Simulation summary

## CoNi2In2 [P3m1]
DFT-r2SCAN results
remark: doubtful
E_form: 0.1 eV/atom

## BaCa3Si8 [R32]
DFT-HSE06 results
E_form: -0.3 eV/atom

## SrCaNCl [P63mc]
DFT-PBEsol results
E_form: -1.6 eV/atom

## BaSiF6 [R-3m]
DFT-HSE06 results
E_form: -3.7 eV/atom
measured: formation enthalpy = -2894 kJ/mol (298 K)

## CuAu2AgIn [P3m1]
BEEF-vdW results
E_form: 0.0 eV/atom

## Mo8Pd [I4/mmm]
DFT (LDA) results
remark: doubtful: it includes the strain energy of another functional's geometry
E_form: 0.1 eV/atom

## NbMoAl6 [P4/mmm]
DFT-r2SCAN results
E_form: -0.4 eV/atom

## RbK2H2F [I4/mmm]
LAK results
E_form: -1.2 eV/atom

## Nb3AsP2 [Fdd2]
DFT-r2SCAN results
E_form: -1.0 eV/atom

## Ti2PtPd [Cmmm]
TM results
E_form: -0.7 eV/atom

## NaCaClBr2 [Cmcm]
DFT-PBEsol results
E_form: -2.1 eV/atom

## SrAs2Se4 [P1]
optB88-vdW results
E_form: -0.6 eV/atom

## Ba2ScNaO4 [P4/mmm]
r²SCAN+D3(BJ)-ATM results
E_form: -2.8 eV/atom

## Ti6AgAl [P-6m2]
DFT-r2SCAN results
E_form: -0.1 eV/atom

## La2ZrTaGe2 [Immm]
DFT-PBEsol results
E_form: -0.6 eV/atom

## Zn2InN [R-3m]
RPA@r²SCAN results
E_form: 0.1 eV/atom

## BaPtZn [P-6m2]
DFT-r2SCAN results
E_form: -0.7 eV/atom

## LiRh2In [Fm-3m]
RPA@r²SCAN results
E_form: -0.3 eV/atom

## CaAuSb [P63mc]
BEEF-vdW results
E_form: -0.8 eV/atom

## Sr2ZnCdO2Te2 [Cm]
DFT (LDA) results
remark: doubtful: it includes the strain energy of another functional's geometry
E_form: -1.6 eV/atom

## ZrV3C2N2 [Pmmm]
PET-OMAD-S (machine-learned potential) results
E_form: -1.0 eV/atom

## Cs3RbPd2Te3Se [P1]
DFT-PBEsol results
E_form: -0.8 eV/atom

## InGa2Al2P5 [Imm2]
DFT (LDA) results
remark: doubtful: it includes the strain energy of another functional's geometry
E_form: -0.5 eV/atom

## Hf3ZrTa4N4 [I4mm]
optB86b-vdW results
remark: doubtful: it includes the strain energy of another functional's geometry
E_form: -1.3 eV/atom

## Cs2SiCl5Br [I4mm]
DFT-PBEsol results
E_form: -1.6 eV/atom

## TiNi2Sn [Fm-3m]
OFR2 results
E_form: -0.5 eV/atom
measured: formation enthalpy = -187 kJ/mol, or -0.485 eV/atom (298 K, direct reaction calorimetry)

## MgPdTe [F-43m]
PET-OMat-S (machine-learned potential) results
E_form: -0.7 eV/atom

## VPd2Au [P4/mmm]
DFT-HSE06 results
E_form: -0.2 eV/atom

## Cd4HgTe5 [I-4]
DFT-r2SCAN results
E_form: -0.5 eV/atom

## HfSSe [P21/m]
DFT (LDA) results
remark: doubtful: it includes the strain energy of another functional's geometry
E_form: -1.5 eV/atom

## Be2Cd3S3Se2 [R3m]
DFT-r2SCAN results
E_form: -0.8 eV/atom

## In4P3Sb [Pmm2]
DFT (LDA) results
remark: doubtful: it includes the strain energy of another functional's geometry
E_form: -0.1 eV/atom